DFT results

* InAlSb2 (P3m1), +3% biaxial strain in the (11-20) plane: r2SCAN meta-GGA unit cell dimension a 4.570 Å, cell length c 7.624 Å, crystallographic density Dx 4.753 g/cc, ⟨dNN⟩ 2.760 Å, shortest Sb–neighbor distance in the first coordination shell 2.738 Å, maximum distance from Sb to its first-shell neighbors 2.906 Å
* PtO2 (#186), +1% biaxial strain in the (0001) plane: r2SCAN+D3(BJ) unit cell dimension a 3.160 Å, cell length c 8.207 Å, crystallographic density Dx 10.63 g/cc, ⟨dNN⟩ 2.041 Å, shortest Pt–neighbor distance in the first coordination shell 2.041 Å, maximum distance from Pt to its first-shell neighbors 2.042 Å; vs experiment: unstrained PtO2 (CdI2-type II, doubled c, P63mc): a = 3.1, c = 8.32 Å (X-ray powder diffraction); unstrained PtO2 (phase not stated): density = 10200 kg/m³ (298 K)
* BeAg2SnS4 (#121): r2SCAN meta-GGA unit cell dimension a 5.251 Å, cell length c 12.27 Å, crystallographic density Dx 4.632 g/cc, ⟨dNN⟩ 2.277 Å
* ordered In0.4Al0.6P (#119), at 2 GPa: HSE06 hybrid DFT unit cell dimension a 3.958 Å, cell length c 28.01 Å, crystallographic density Dx 3.523 g/cc, ⟨dNN⟩ 2.409 Å, shortest P–neighbor distance in the first coordination shell 2.365 Å, maximum distance from P to its first-shell neighbors 2.511 Å
* MgZn3Se3Te (#156), -1% biaxial strain in the (11-20) plane: HSE06 hybrid DFT unit cell dimension a 4.133 Å, cell length c 13.47 Å, crystallographic density Dx 4.830 g/cc, ⟨dNN⟩ 2.497 Å, shortest Se–neighbor distance in the first coordination shell 2.457 Å, maximum distance from Se to its first-shell neighbors 2.573 Å
* Ga2AlP3 (#119), at 4.5 GPa: r2SCAN meta-GGA unit cell dimension a 3.802 Å, cell length c 16.11 Å, crystallographic density Dx 3.700 g/cc, ⟨dNN⟩ 2.326 Å, shortest Al–neighbor distance in the first coordination shell 2.328 Å, maximum distance from Al to its first-shell neighbors 2.328 Å
* Ti3S3Se2Te (#146), +3.6% uniaxial strain along [0001]: r2SCAN+D3(BJ) unit cell dimension a 6.054 Å, cell length c 18.88 Å, crystallographic density Dx 4.367 g/cc, ⟨dNN⟩ 2.476 Å, shortest Ti–neighbor distance in the first coordination shell 2.395 Å, maximum distance from Ti to its first-shell neighbors 2.778 Å
* MgPbSn4Se6 (P2/m): r2SCAN meta-GGA unit cell dimension a 7.374 Å, b 4.224 Å, cell length c 10.30 Å, crystallographic density Dx 6.106 g/cc, ⟨dNN⟩ 2.898 Å, conventional unit cell angle β 90.39 deg
* BeS (#164): HSE06+D3 unit cell dimension a 3.443 Å, cell length c 6.148 Å, crystallographic density Dx 2.161 g/cc, ⟨dNN⟩ 2.076 Å, shortest Be–neighbor distance in the first coordination shell 2.076 Å, maximum distance from Be to its first-shell neighbors 2.181 Å; vs experiment: BeS (cubic, F-43m): density = 2.36 g/cm³ (298 K)
* B4P2AsSb (#160), at 12 GPa: DFT (PBEsol) unit cell dimension a 3.288 Å, cell length c 32.38 Å, crystallographic density Dx 4.960 g/cc, ⟨dNN⟩ 1.963 Å, shortest Sb–neighbor distance in the first coordination shell 2.100 Å, maximum distance from Sb to its first-shell neighbors 2.200 Å
* LaAg3Al2 (#191): r2SCAN meta-GGA unit cell dimension a 5.776 Å, cell length c 4.212 Å, crystallographic density Dx 7.049 g/cc, ⟨dNN⟩ 2.794 Å, mean Ag–neighbor distance (8 nearest neighbors) 2.787 Å; vs experiment: a = 5.565, c = 4.521 Å (diffraction)
* Te (#221): DFT (PBEsol) unit cell dimension a 3.152 Å, crystallographic density Dx 6.764 g/cc, ⟨dNN⟩ 3.152 Å, shortest Te–neighbor distance in the first coordination shell 3.152 Å, maximum distance from Te to its first-shell neighbors 3.152 Å; vs experiment: Te (P3121): density = 6.1 g/cm³